Simulation summary

SbN9 [R-3], under an applied pressure of 8 GPa by rVV10 (remark: without LO-TO splitting) → ω_max(Γ) 2141 1/cm
GaRh7 [Fm-3m], +0.8% uniaxial strain parallel to [001] by GFN1-xTB (tight binding) (remark: without LO-TO splitting) → ω_max(Γ) 254 1/cm
Al2CS [P-4m2] by PET-OMAD-S (machine-learned potential) (remark: without LO-TO splitting) → ω_max(Γ) 714 1/cm
Y2Sr3O6 [I4/mmm] by r²SCAN (remark: without LO-TO splitting) → ω_max(Γ) 623 1/cm
AlGaTi [P-6m2] by PBEsol (remark: without LO-TO splitting) → ω_max(Γ) 355 1/cm
Bi2Ba5OTe [P4/mmm] by MACE-MPA-0 (machine-learned potential) (remark: without LO-TO splitting) → ω_max(Γ) 155 1/cm
VPt [Cmmm] by r²SCAN (remark: without LO-TO splitting) → ω_max(Γ) 305 1/cm
Ba3Ag2Cd2As4 [P-3m1], on the lattice of Ba3Au2Cd2As4 by r²SCAN (remark: without LO-TO splitting) → ω_max(Γ) 169 1/cm
In4GeS3 [I4/mmm], -1% uniaxial strain parallel to [100] by r²SCAN (remark: without LO-TO splitting) → ω_max(Γ) 212 1/cm
B2 AlCo, +2.4% [110]/[001] shear strain by HSE06 (remark: without LO-TO splitting) → ω_max(Γ) 360 1/cm
MoTiGe [Pmmn] by PET-OMAD-S (machine-learned potential) (remark: without LO-TO splitting) → ω_max(Γ) 288 1/cm
Ta5Rh [C2/m] by HSE06 (remark: without LO-TO splitting) → ω_max(Γ) 194 1/cm
MgCd2WO6 [R3] by PBEsol (remark: without LO-TO splitting) → ω_max(Γ) 798 1/cm
MoMgSrRaO6 [F-43m] by PBEsol (remark: without LO-TO splitting) → ω_max(Γ) 781 1/cm
NiVAs [P-62m] by MACE-MPA-0 (machine-learned potential) (remark: without LO-TO splitting) → ω_max(Γ) 281 1/cm
wurtzite BeSe [P63mc] by PBEsol (remark: without LO-TO splitting) → ω_max(Γ) 564 1/cm [experiment: BeSe (F-43m): highest zone-centre phonon 501 cm⁻¹ (film, Raman scattering)]
Zr2Sc [I4/mmm] by PBEsol (remark: without LO-TO splitting) → ω_max(Γ) 159 1/cm
HgZnSSe [P63mc] by r²SCAN (remark: without LO-TO splitting) → ω_max(Γ) 323 1/cm
SnV3CGe3 [P3m1], on the lattice of SnSi3CGe3 by r²SCAN (remark: without LO-TO splitting) → ω_max(Γ) 736 1/cm
delta-Al3Pd2, under an applied pressure of 3 GPa by PET-OMAD-S (machine-learned potential) (remark: without LO-TO splitting) → ω_max(Γ) 351 1/cm
TaCuAg2Te4 [P-42m], under an applied pressure of 1.5 GPa by PBEsol (remark: without LO-TO splitting) → ω_max(Γ) 214 1/cm
PdBaGe3 [I4mm], under an applied pressure of 0.5 GPa by MACE-MPA-0 (machine-learned potential) (remark: without LO-TO splitting) → ω_max(Γ) 185 1/cm
MgInF6 [Fm-3m] by HSE06 (remark: without LO-TO splitting) → ω_max(Γ) 570 1/cm
Y3PdAg2 [P4/mmm], at 0.5 GPa by PBEsol (remark: without LO-TO splitting) → ω_max(Γ) 166 1/cm